Computed values

[GGA-PBEsol] Nb3TiC2N2 (space group No. 25), same cell size and shape as Nb3VC2N2: dimensionless electron–phonon coupling λel-ph = 1.103, electron MFP at 300 K = 2.789 nm
[MS0] Fe3GaN (space group Pm-3m) (remark: doubtful: a missing or small moment may come from starting with too little spin, or none): formation energy per atom = 0.08 eV atom⁻¹
[DFT-LDA] NaBrF2 (space group No. 194): formation energy per atom = -1.90 eV atom⁻¹
[r2SCAN+D3(BJ)] InAlGa2TeSe3 (space group No. 8) (remark: doubtful): effective mass of electrons = 0.33 m0
[MS0] Mg4SSe2Te (space group No. 25): average volume per atom = 27.1 Å3/atom
[HSE] Cu2HgGeTe2SSe (space group No. 8), +1.2% strain applied along the [001] axis (remark: doubtful): computed Eg (direct) = 0.507 eV
[r²SCAN] Ga2AlPAs2 (space group I-4m2): lattice constant a = 3.960 Å, unit-cell parameter c = 16.78 Å, ρ_calc = 4.383 g/cc, average nearest-neighbour interatomic distance = 2.414 Å, min. As–1NN distance = 2.441 Å, longest center-to-vertex distance in the As coordination polyhedron = 2.445 Å
[rSCAN] AlB2-type TiB2, +1.2% equibiaxial strain in (10-10): average volume per atom = 8.7 Å3/atom [experimental value: unstrained TiB2 (P6/mmm): volume 8.55 Å³/atom (diffraction)]
[GGA-PBEsol] AgY4Ga3 (space group P4/mmm): average volume per atom = 22.3 Å3/atom
[r²SCAN] CdZn4SSe4 (space group No. 119): average volume per atom = 23.2 Å3/atom
[GGA-PBEsol] ordered In1.5Al0.5P (space group No. 72): computed band gap = 0.00 eV
[DFT-LDA] CsBrF6 (space group No. 166), +1.5% equibiaxial strain in (11-20): average volume per atom = 16.3 Å3/atom [experimental value: unstrained CsBrF6 (R-3): volume 17.48 Å³/atom (diffraction)]
[PET-OMAD-S (machine-learned potential)] Mg3Pt2Au (space group No. 123), +1.5% (110) biaxial strain, out-of-plane dimension fixed (remark: without LO-TO splitting): maximum zone-center phonon frequency (no LO-TO splitting) = 293 1/cm
[PET-OMAD-S (machine-learned potential)] LiMgLaPd2 (space group I-4m2), -0.8% uniaxial strain along [100] (remark: without LO-TO splitting): maximum zone-center phonon frequency (no LO-TO splitting) = 408 1/cm
[PBEsol+SOC] orthorhombic CuGeO3, +1% equibiaxial strain in (001) (remark: not the ground state): net magnetization = 0.20 μB/atom
[CHGNet 0.3.0 (machine-learned potential)] K3WO3F3 (space group No. 146): elastic stiffness constant C44 = 13.87 GPa, Poisson's ratio (Voigt–Reuss–Hill average) = 0.310, polycrystalline P-wave velocity = 3.219 km s⁻¹, transverse sound velocity vt of the polycrystalline aggregate = 1.689 km s⁻¹, Debye temperature (elastic) = 213.9 K
[r²SCAN] LuInGa2N4 (space group No. 156): average volume per atom = 13.7 Å3/atom
[r²SCAN] Nb6Cu3Ag (space group No. 38): average DOS within approximately ±0.2 eV of the Fermi level = 0.581 states/eV per atom
[GGA-PBEsol] InGa4BAs6 (space group P3m1): bulk modulus B0 = 71 GPa
[DFT-LDA] Co2FeSi (space group No. 225), uniaxial ε_[001] = -3.6%, ε⊥ = 0: net magnetization = 1.13 μB/atom [experimental value: unstrained Co2FeSi (Fm-3m): saturation moment per atom 1.48 μB (1.8 K, SQUID magnetometry)]
[r²SCAN] Mg2CoSn (space group No. 194), +2% strain applied along the [11-20] axis: average DOS within approximately ±0.2 eV of the Fermi level = 0.576 states/eV per atom, E_strain = 3.075 meV/atom, uniaxial stress (+ tensile, − compressive) = 2.511 GPa
[HSE] CsCaLaI6 (space group P312) (remark: doubtful): effective mass of electrons = 1.87 m0
[PET-OMat-S (machine-learned potential)] MnVF6 (space group R-3): shear modulus (VRH average) = 12.48 GPa, Hill-averaged Young's modulus = 27.51 GPa, elastic stiffness constant C11 = 27.35 GPa, elastic stiffness constant C12 = -10.45 GPa, elastic stiffness constant C13 = 12.46 GPa, elastic stiffness constant C33 = 51.78 GPa
[HSE06+D3(BJ)] YZnSbS (space group No. 166): formation energy per atom = -1.28 eV atom⁻¹
[MACE-MPA-0 (machine-learned potential)] HfTi2SiO8 (space group Cmm2), at 3 GPa: average volume per atom = 10.3 Å3/atom
[MACE-MPA-0 (machine-learned potential)] TiVZn4 (space group F-43m) (remark: not the ground state): formation energy per atom = -0.08 eV atom⁻¹
[GGA-PBEsol] Na2MgZnAs2 (space group No. 115): orientationally averaged effective hole mass (harmonic average) = 0.155 m0, shear modulus (VRH average) = 23.24 GPa, Hill-averaged Young's modulus = 58.05 GPa, elastic stiffness constant C11 = 88.54 GPa, elastic stiffness constant C12 = 11.37 GPa
[SevenNet-l3i5 (machine-learned potential)] δ-AuSn: average volume per atom = 23.9 Å3/atom [experimental value: volume 22.35 Å³/atom (diffraction)]
[N12] MoAlSi (space group P3212): average volume per atom = 14.1 Å3/atom
[r²SCAN] Sr2CuAgF8 (space group No. 69) (remark: doubtful: two programs disagree under PBEsol): maximum spin magnetic moment on a single atom = 0.774 Bohr magnetons, excess enthalpy over a mechanical mixture of I4/mcm SrAgF4 and I4/mcm SrCuF4 = -16.27 meV/atom
[r2SCAN50] MgGeN2 (space group No. 160): computed Eg (direct) = 4.680 eV [experimental value: MgGeN2 (Pna21): band gap 4.28 eV (film, optical transmittance)]
[r²SCAN] FeCoNi (space group No. 107): average DOS within approximately ±0.2 eV of the Fermi level = 0.723 states/eV per atom, average Fermi velocity = 3.484 10⁵ m/s, spin polarisation in the vicinity of the Fermi level = -59.77 %, elastic stiffness constant C11 = 398.4 GPa, elastic stiffness constant C12 = 78.41 GPa, elastic stiffness constant C13 = 147.7 GPa